[r2SCAN] Cu2RhTi (space group I4/mmm, #139), -3% uniaxial strain along [100]: volume = 13.0 A^3/atom
[optPBE-vdW] MoPd4Ag (space group Pmmm), -1.2% biaxial strain in the (010) plane: volume = 15.6 A^3/atom
[r2SCAN] AlPdMg2 (space group P4/mmm, #123): volume = 16.8 A^3/atom
[optPBE-vdW] Au4ScAs2 (space group P4_2/mnm, #136): volume = 20.0 A^3/atom
[PET-OMat-S (machine-learned potential)] Al7Ir2Ca (space group I4/mmm, #139): volume = 18.2 A^3/atom
[PBEsol] GaAlFeTa6 (space group P-6, #174), +1% uniaxial strain along [0001]: volume = 16.4 A^3/atom
[r2SCAN] half-Heusler ZrIrAs (space group F-43m): volume = 19.1 A^3/atom
[r2SCAN+rVV10] VNbHfTe6 (space group P3m1, #156): volume = 27.8 A^3/atom
[PET-OMAD-S (machine-learned potential)] GaAlNSb (space group P2/m): volume = 21.0 A^3/atom
[PBEsol] Ir3PtAl4 (space group P2/m): volume = 13.9 A^3/atom
[PBEsol] SiC (space group P3m1, #156): volume = 10.3 A^3/atom [experimental value: SiC (R3m): volume 10.33 Å³/atom (diffraction)]
[PBEsol] Be3HgS3Se (space group Pmm2, #25): volume = 17.3 A^3/atom
[r2SCAN] SnBi2PtO6 (space group R3, #146): volume = 14.1 A^3/atom
[r2SCAN] PtGeO (space group Pca2_1, #29): volume = 14.0 A^3/atom
[EAM (force field)] NiFe (space group Pmma, #51): volume = 11.4 A^3/atom [experimental value: NiFe (P4/mmm): volume 11.49 Å³/atom (diffraction)]
[PBEsol] Bi2SnZn (space group Pmmn, #59), -1% uniaxial strain along [001]: volume = 26.5 A^3/atom
[LDA] AlYSi2 (space group P-3m1, #164): volume = 18.6 A^3/atom
[r2SCAN] Nb5Ir7 (space group Pmm2), -2.4% uniaxial strain along [010]: volume = 15.5 A^3/atom
[HSE06] ordered Rb0.5Li0.5HBrCl (space group C2, #5), +2.4% uniaxial strain along [010]: volume = 27.3 A^3/atom
[HSE06] AlB2 (space group P6/mmm), +2% uniaxial strain along [1-100]: volume = 8.6 A^3/atom
[SCAN] ScNi (space group Pm-3m): volume = 15.5 A^3/atom [experimental value: volume 15.94 Å³/atom (diffraction)]
[HSE06] SnCaS2 (space group P4/nmm, #129), started as Pmn21: volume = 24.1 A^3/atom
[PBEsol] CdAlH5 (space group Immm): volume = 10.5 A^3/atom
[GFN1-xTB (tight binding)] NbPt3S3Se5 (space group P3m1), +0.75% uniaxial strain along [0001] (remark: doubtful: this method may have relaxed the cell to another structure than the given one): volume = 16.8 A^3/atom
[HSE06] ordered Mg0.2Zn0.8Se0.4Te0.6 (space group R3m, #160): volume = 27.4 A^3/atom
[r2SCAN] YAg2Ga2 (space group I4/mmm), at 5 GPa: volume = 18.6 A^3/atom
[rVV10] C2N2Se (space group Cmce, #64), at 4 GPa: volume = 16.7 A^3/atom [experimental value: C2N2Se (Pbca) at ambient pressure: volume 18.94 Å³/atom (200 K, diffraction)]
[PBEsol] SnIn2 (space group Fm-3m, #225): volume = 29.9 A^3/atom
[r2SCAN] ScTi2N (space group R3m, #160): volume = 15.2 A^3/atom
[PBEsol] AgMoSr2O6 (space group C2/m, #12): volume = 13.2 A^3/atom
[r2SCAN] WTaN2 (space group Imm2, #44): volume = 10.5 A^3/atom
[PBEsol] InZr3N (space group Pm-3m, #221), -1% uniaxial strain along [001]: volume = 17.8 A^3/atom